First-principles data

We ran DFT-PBEsol on AgHg2GaTe4 (space group I-42m) and found that its formation energy is -0.2 eV per atom.
When NiHf (space group R-3m) is calculated with DFT-r2SCAN, the formation energy is -0.1 eV per atom. In the lab, NiHf (Cmcm) shows a formation enthalpy of -96.7 kJ/mol, or -0.501 eV per atom (by direct synthesis calorimetry).
When Ti5SnSi2 (space group I4/mcm) is calculated with SevenNet-0 (machine-learned potential), the formation energy is -0.7 eV per atom.
We ran rMS-RPBEl on IrNiSi (space group P4/nmm) and found that its formation energy is -0.5 eV per atom.
We ran AM05 on CaAl2Te4 (space group I422) (remark: doubtful: it includes the strain energy of another functional's geometry) and found that its formation energy is -0.7 eV per atom.
When Hf2IrPdSi2 (space group P21/c) is calculated with DFT-PBEsol, the formation energy is -1.1 eV per atom.
We ran DFT-r2SCAN on CuInSTe (space group R3m) and found that its formation energy is -0.4 eV per atom.
When HfZr3Sb2P2 (space group P3m1) is calculated with DFT-r2SCAN, the formation energy is -1.2 eV per atom.
When ZrIrSi (space group Pnma) is calculated with PET-OMAD-S (machine-learned potential), the formation energy is -1.2 eV per atom.
We ran RPA@PBEsol on MoSi3C4 (space group Fmm2) (Amm2 ordered phase) (remark: doubtful: it includes the strain energy of another functional's geometry) and found that its formation energy is 0.2 eV per atom.
We ran MACE-MPA-0 (machine-learned potential) on Y2MnNi4P3 (space group P-4m2) and found that its formation energy is -0.9 eV per atom.
We ran DFT-HSE06 on HfZr6In (space group Amm2) (remark: doubtful: it includes the strain energy of another functional's geometry) and found that its formation energy is -0.1 eV per atom.
When CsIBr6 (space group C2/m) is calculated with DFT-HSE06 (remark: doubtful: it relaxed to a cell whose proportions differ from the given one's by over 8%), the formation energy is -0.6 eV per atom.
We ran OFR2 on Pt7Ni4 (space group P-1) (remark: doubtful: it includes the strain energy of another functional's geometry) and found that its formation energy is 0.0 eV per atom.
We ran DFT (LDA) on Ti2Sn3S6Se4 (space group P3m1) (remark: doubtful: it includes the strain energy of another functional's geometry) and found that its formation energy is -0.8 eV per atom.
When Co6N (space group P-31m) is calculated with DFT-PBEsol, the formation energy is 0.0 eV per atom.